Computed values

| Crystal | Symmetry | System | Functional | Volume [Å³/atom] | observed |
|---|---|---|---|---|---|
| Tl2Y2S3O | Pm | -2% biaxial strain in the (001) plane | PBE | 24.5 | - |
| rocksalt CaS | Fm-3m | - | MACE-MPA-0 (machine-learned potential) | 23.4 | volume = 23.03 Å³/atom (diffraction) |